{"compound": "Sc2AlN3", "space_group": "I4/mmm, tetragonal", "system": "pressure: 3 GPa", "method": "r2SCAN", "volume [Å³ per atom]": 10.4}
{"compound": "Sb2O3", "space_group": "P2_1/c, monoclinic", "method": "PET-OMat-S+D3(BJ) (machine-learned potential)", "volume [Å³ per atom]": 16.0, "experiment": "Sb2O3 (Fd-3m): volume 17.34 Å³/atom (diffraction)"}